Calculations on Ca2Hf2Ge2O [I4/mmm] with r2SCAN meta-GGA yield a formation energy of -1.3 eV per atom. Calculations on Cl3 Cs1 Sr1 [Cmcm] with r²SCAN+rVV10 yield a density of 3.27 g/cm³, an energy above competing phases of 24 meV/atom and a cohesive energy of 4.02 eV/atom. Calculations on Cu2 Si1 Te4 Zn1 [I-42m] with HSE06+D3 yield a calculated band gap of 1.2 eV. As measured, it has a band gap of 1.47 eV (stannite, 300 K, direct). Calculations on Mn2 P2 Sr1 [I4/mmm] with r²SCAN+rVV10 yield a volume of 19 Å³ per atom. Calculations on Ba2 Hf1 O6 Sn1 [I4/mmm] with r2SCAN meta-GGA yield a volume of 14 Å³ per atom. Calculations on BaLaScHfO6 [R3] with r2SCAN meta-GGA yield a formation energy of -3.7 eV per atom. With PBE linear response, Monte Carlo, we obtain for Ba6 Fe3 Ge5 Te5 [R-3m] (transition: Curie) a Curie temperature by linear response of 361 K. With r2SCAN meta-GGA, we obtain for Ir1 Nb1 Os2 [Cmcm] (spin-restricted) a calculated band gap of 0.0 eV. With r²SCAN+rVV10, we obtain for Ag1 Nd1 Se2 [R-3m] a density of 6.80 g/cm³ and an energy above competing phases of 65 meV/atom. With r2SCAN meta-GGA, we obtain for YB2C2 [P4/mbm] a volume of 10 Å³ per atom. With r2SCAN meta-GGA, we obtain for L10 Ni2FeGa [I4/mmm] a formation energy of -0.2 eV per atom. Calculations on Rb2PbO3 [Cmc21] with DFT (PBE) yield a formation energy of -1.2 eV per atom. Calculations on Bi1 Hf1 K1 S4 [P2_1/m] with r²SCAN+rVV10 yield a density of 4.70 g/cm³ and a cohesive energy of 4.53 eV/atom. With r²SCAN+U+rVV10, we obtain for Ca1 O4 Ti2 [Cmcm] a net magnetic moment of 0.0 μB per atom. With r2SCAN meta-GGA, we obtain for Ag1 K1 O1 [I4/mmm] a volume of 22 Å³ per atom. In experiments on it, the volume is 22.40 Å³/atom (diffraction). Calculations on B2 H13 Li3 Zn2 [C2] with DFT (PBE) yield a volume of 10 Å³ per atom. With r2SCAN meta-GGA, we obtain for Mg2 Mn3 Ni1 O8 [C2/m] a volume of 10 Å³ per atom. Calculations on Cs2RbCoF6 [Fm-3m] with r²SCAN+U yield a net magnetic moment of 0.0 μB per atom. With r²SCAN+rVV10, we obtain for Ca2 O4 Th1 [Cmcm] a formation energy of -3.5 eV per atom. Calculations on F15 Fe4 Mn1 [C2/c] with r²SCAN+U yield a largest atomic moment of 4.08 μB, a magnetisation of 0.18 T and a lead of parallel spins over the best other order of -102 meV per magnetic atom. Calculations on Lu3 O6 Sc1 [R-3] with HSE06 hybrid DFT yield a calculated least direct gap of 5.92 eV, a density of 8.22 g/cm³ and an energy above competing phases of -5 meV/atom. Calculations on Br4 Fe2 O1 [C2/m] with PBE+U yield a calculated least direct gap of 1.74 eV. Calculations on Cs2LiAgH4 [F-43m] with HSE06 hybrid DFT yield a net magnetic moment of 0.0 μB per atom. With r²SCAN+U+rVV10, we obtain for clinopyroxene NaMnGe2O6 a largest atomic moment of 3.36 μB, a magnetisation of 0.41 T and a lead of parallel spins over the best other order of 2.4 meV per magnetic atom. As measured, it has an ordered moment of 1.92 μB (for Mn, 3 K, neutron powder diffraction). Calculations on B2 HfCo [Pm-3m] (spin-restricted) with r2SCAN meta-GGA yield a bulk modulus of 176 GPa. Calculations on RhTl [P63/mmc] with r2SCAN meta-GGA yield a volume of 21 Å³ per atom. With r²SCAN+D4, we obtain for Br1 Cl2 P1 [P-1] a density of 2.53 g/cm³ and an energy above competing phases of 6 meV/atom. Calculations on H1 Tb1 Te1 [P-6m2] with G₀W₀@r²SCAN (remark: 4f levels left out) yield a least direct gap by G0W0 from r2SCAN of 2.68 eV and an excess of the least direct gap over the band gap by G0W0 from r2SCAN of 0.08 eV. With r2SCAN meta-GGA, we obtain for Ni4 Sc1 Zn1 [F-43m] a net magnetic moment of 0.0 μB per atom. With r2SCAN meta-GGA, we obtain for Mg2NiSi [P63/mmc] a density of 3.60 g/cm³, an energy above competing phases of 65 meV/atom, a cohesive energy of 3.46 eV/atom and a states at Fermi level of 0.36 per eV per atom. Calculations on Ni4CuBeAl2 [R-3m] (no spin) with r2SCAN meta-GGA yield a volume of 11 Å³ per atom. With r2SCAN meta-GGA, we obtain for Ba2 Bi1 Dy1 O6 [Fm-3m] a density of 7.73 g/cm³ and an energy above competing phases of 7 meV/atom.